{"formula": "orthorhombic ZrTi2Co", "sg": "Cmcm, orthorhombic", "xc": "r2SCAN meta-GGA", "incompressibility [GPa]": 126}
{"formula": "BaSc17B36", "sg": "R-3m", "case": "no spin", "xc": "r2SCAN meta-GGA", "E_f [eV atom⁻¹]": -0.76}
{"formula": "cubic MgCd3S4", "sg": "P-43m, cubic", "xc": "the study of doping limits (r²SCAN+rVV10, against HSE06's band edges)", "n-type doping limit below the CBM [eV]": -0.56, "p-type doping limit above the VBM [eV]": 0.20, "larger of the n-type and p-type doping limits [eV]": 0.20}
{"formula": "tetragonal BeCN2", "sg": "I-4m2, tetragonal", "xc": "r2SCAN meta-GGA", "E_f [eV atom⁻¹]": -0.54}
{"formula": "KAg15Al16Te8Se24", "sg": "P1", "xc": "HSEsol", "theoretical fundamental gap including spin–orbit effects [eV]": 2.07, "density ρ [g/cm^3]": 5.07, "decomposition energy (negative if stable) [meV/atom]": 32}
{"formula": "Y8Sc23TcO48", "sg": "P2", "xc": "PBE0", "theoretical electronic band gap [eV]": 3.07}
{"formula": "RbBiO2", "sg": "C2/c", "case": "(010) surface", "xc": "band alignment (HSE06, as a correction to r²SCAN+rVV10)", "HER driving force of conduction-band electrons at pH 7 from HSE06 [eV]": 2.84, "VBM offset below the O₂/H₂O redox level at pH 7 (HSE06) [eV]": -1.11, "minimum HSE06 band-edge margin of the lowest-energy surface for straddling the water redox potentials at neutral pH [eV]": -1.11}
{"formula": "trigonal Sc9Al3O2 (10-10)", "sg": "P-3m1, trigonal", "xc": "r²SCAN+rVV10", "surface energy γ [J/m2]": 1.63}
{"formula": "tetragonal PrPd2As2", "sg": "I4/mmm, tetragonal", "xc": "r2SCAN meta-GGA", "E_f [eV atom⁻¹]": -0.94}
{"formula": "monoclinic Ba3Mo2O8 (11-1)", "sg": "C2/c, monoclinic", "xc": "r2SCAN meta-GGA", "remark": "perhaps lowered by a distortion", "surface energy γ [J/m2]": 0.50}
{"formula": "triclinic Bi16GeO19(SO3)7", "sg": "P1, triclinic", "xc": "HSE06 hybrid DFT", "atomic volume [Å³ per atom]": 14.7}
{"formula": "orthorhombic ZnGeN2", "sg": "Pna21", "case": "(010) surface", "xc": "r²SCAN+rVV10", "IE (semilocal DFT) [eV]": 6.33, "depth of the conduction band minimum below the vacuum level in semilocal DFT [eV]": 4.03}
{"formula": "hexagonal Re3Fe2Si3", "sg": "P6_3/mcm, hexagonal", "xc": "r2SCAN meta-GGA", "atomic volume [Å³ per atom]": 12.4}
{"formula": "cubic In3AlP4", "sg": "P-43m, cubic", "case": "N interstitial", "xc": "r²SCAN, against HSE06's band edges", "donor depth below Ec [eV]": 1.70, "acceptor transition level relative to the valence band maximum [eV]": 1.25, "energy separation between the deepest defect level and the nearest band edge [eV]": 0.75}
{"formula": "rhombohedral Mn3Co2 (01-18)", "sg": "R-3m, rhombohedral", "xc": "r2SCAN meta-GGA", "surface energy γ [J/m2]": 2.42}
{"formula": "monoclinic MnMo2Se4", "sg": "C2/m, monoclinic", "xc": "r²SCAN+rVV10", "atomic volume [Å³ per atom]": 19.4}
{"formula": "rhombohedral SrSn2P2", "sg": "R-3m, rhombohedral", "xc": "HSE06 hybrid DFT", "theoretical min. direct gap [eV]": 0.22, "theoretical fundamental gap including spin–orbit effects [eV]": 0.06}
{"formula": "Cd4ZnS5", "sg": "R3m", "xc": "a hybrid's calculation of manganese's light (HSE06 ΔSCF on r²SCAN+U's structure, scaled to measurement)", "Mn²⁺ emission energy [eV]": 2.154}
{"formula": "orthorhombic Rb2CeF6", "sg": "Cmcm, orthorhombic", "case": "treated as non-magnetic", "xc": "r2SCAN meta-GGA", "density ρ [g/cm^3]": 4.52, "atomization energy per atom [eV atom⁻¹]": 4.83}
{"formula": "LiBaBS3", "sg": "P21/c", "case": "(10-1) surface", "xc": "r2SCAN meta-GGA", "surface energy γ [J/m2]": 0.28}
{"formula": "orthorhombic Li2PbI4", "sg": "Cmmm, orthorhombic", "xc": "r²SCAN+rVV10", "density ρ [g/cm^3]": 5.17, "decomposition energy (negative if stable) [meV/atom]": 21, "atomization energy per atom [eV atom⁻¹]": 2.81}
{"formula": "monoclinic CaY2Te4", "sg": "P2/m, monoclinic", "xc": "HSE06 with spin-orbit coupling", "difference between the direct and fundamental band gaps (HSE06+SOC) [eV]": 0.00, "decrease in the HSE06 bandgap on including SOC [eV]": 0.31}
{"formula": "rhombohedral Y6Se3S2", "sg": "R-3m, rhombohedral", "xc": "r2SCAN meta-GGA", "atomic volume [Å³ per atom]": 24.1}
{"formula": "tetragonal ThPtSi (110)", "sg": "I4_1md, tetragonal", "xc": "r2SCAN meta-GGA", "workfunction [eV]": 3.66}
{"formula": "cubic Ag3AsS4", "sg": "P-43m, cubic", "xc": "r2SCAN meta-GGA", "magnetic moment per atom [Bohr magnetons per atom]": 0.00}
{"formula": "Ga3Ge", "sg": "Fm-3m", "xc": "r2SCAN meta-GGA", "E_f [eV atom⁻¹]": 0.27}
{"formula": "monoclinic SnSe3", "sg": "P2_1/m, monoclinic", "xc": "r²SCAN+rVV10", "rigidity modulus [GPa]": 15, "elastic modulus (E) [GPa]": 37}
{"formula": "rhombohedral CuSi15N32", "sg": "R-3, rhombohedral", "xc": "r2SCAN meta-GGA", "remark": "the magnetic order is undecided", "largest local moment [μ_B]": 0.44, "saturation magnetization [T]": 0.03, "energy of the lowest non-ferromagnetic order relative to the ferromagnetic state [meV per magnetic atom]": 3}
{"formula": "monoclinic GeS2", "sg": "P2_1/c, monoclinic", "xc": "HSE06+D3", "magnetic moment per atom [Bohr magnetons per atom]": 0.00}
{"formula": "dolomite-type MgCd(CO3)2", "xc": "r²SCAN+rVV10", "theoretical electronic band gap [eV]": 4.44}
{"formula": "orthorhombic AlTeBr", "sg": "Pnnm, orthorhombic", "xc": "HSE06 hybrid DFT", "theoretical min. direct gap [eV]": 3.68}
{"formula": "GaMoO3", "sg": "P21/m", "xc": "r²SCAN+U+rVV10", "E_f [eV atom⁻¹]": -1.97}